Within PBEsol+D3(BJ), ZnIn2SnN4 (#82) is found to have an atomic volume of 14.4 A^3/atom.

CaF2-type NiSi2 was studied in r²SCAN, where its lattice parameter a equals 5.384 Å, its D_calc equals 4.888 g/cm³ and its average nearest-neighbor distance ⟨dNN⟩ equals 2.331 Å. When it is measured, a = 5.406 Å (cubic Fm-3m, diffraction) and the density is 4.83 g/cm³ (cubic, 298 K).

VRh (#221) was studied in rSCAN, where its enthalpy of formation equals -0.29 eV/atom.

Within HSE, CsRbAu2O4 (#38) (3 GPa) is found to have a computed minimum direct band gap of 3.799 eV.

Within rSCAN, HfRhP (F-43m) is found to have a computed band gap of 1.21 eV.

CsRbK2I4 (#10) was studied in r²SCAN, where its computed band gap equals 4.45 eV.

SrAlInSnO6 (#146) was studied in SevenNet-l3i5 (machine-learned potential), where its enthalpy of formation equals -2.18 eV/atom.

ZrNbV2N4 (#25) was studied in GGA-PBEsol, where its enthalpy of formation equals -1.36 eV/atom.

Within LAK, GaAl3P3Sb (#38) is found to have an atomic volume of 23.1 A^3/atom.

Sr4Mn4Sn3Ge (#107) was studied in HSEsol (remark: not the ground state), where its magnetization M equals 1.61 Bohr magnetons per atom.

Within DFT-LDA, In4GaAs2Bi3 (R3m) is found to have an enthalpy of formation of -0.04 eV/atom.

Within r2SCAN+SOC, L12 VPd3 (uniaxial strain ε = +0.75% along [111]) (remark: not the ground state; doubtful) is found to have a magnetization M of 0.33 Bohr magnetons per atom.

DyMn2Si2 (#139) was studied in GGA-PBEsol, where its atomic volume equals 15.0 A^3/atom.

Ba4SSe3 (#65) was studied in r²SCAN (remark: doubtful), where its electron band mass equals 0.43 m0.

Within OFR2, Mg3BN3 (#123) (shear strain of +3.6% between the [110] and [001] directions) is found to have a total energy per atom referenced to zero strain of 0.988 meV/atom and a shear stress τ of 0.938 GPa.

YHf2N3 (P-3m1) was studied in HSE, where its density of states within about 0.2 eV of the Fermi energy equals 0.209 states/eV per atom, its GH equals 173.0 GPa, its VRH-averaged elastic modulus E equals 419.8 GPa, its elastic tensor component C11 equals 463.9 GPa, its elastic tensor component C12 equals 125.7 GPa and its elastic tensor component C13 equals 140.1 GPa.

LaRu (#194) was studied in GGA-PBEsol, where its ⟨vF⟩ equals 5.737 10⁵ m/s, its GH equals 24.55 GPa, its VRH-averaged elastic modulus E equals 67.77 GPa, its elastic tensor component C11 equals 115.3 GPa, its elastic tensor component C12 equals 77.89 GPa and its elastic tensor component C13 equals 64.71 GPa.

Within r²SCAN, Si7C (#25) (uniaxial strain ε = -1.2% along [010]) is found to have a distance from Si to its farthest first-shell neighbor of 2.387 Å and an average transverse strain of 0.242 %.

MgPd2Ag (#123) (lattice fixed to that of MgPd2Zn) was studied in r2SCAN+rVV10, where its density of states within about 0.2 eV of the Fermi energy equals 0.230 states/eV per atom and its ⟨vF⟩ equals 10.62 10⁵ m/s.

Within PET-OMat-S (machine-learned potential), Ge3Si (#115) is found to have an orientation-averaged phonon thermal conductivity at 300 K of 47.08 W/(m K), an in-plane (⊥ c) lattice thermal conductivity at 300 K of 49.01 W/(m K), a c-axis lattice thermal conductivity at 300 K of 43.22 W/(m K) and a directionally averaged lattice thermal conductivity at 300 K without isotope scattering of 53.19 W/(m K).

InAl2SbAs2 (#71) was studied in HSE, where its enthalpy of formation equals -0.10 eV/atom.

TiTaW2Si2 (#42) was studied in MACE-MPA-0 (machine-learned potential), where its atomic volume equals 15.0 A^3/atom.

Within HSE06+D3, Cd2Al2Se5 (#164) (lattice fixed to that of Mg2Al2Se5) (remark: without LO-TO splitting) is found to have an ω_max(Γ) of 489 cm^-1.

MnFe2Co3 (#123) (biaxially strained by +2.4% in the (110) plane) was studied in r²SCAN (remark: without LO-TO splitting), where its ω_max(Γ) equals 306 cm^-1.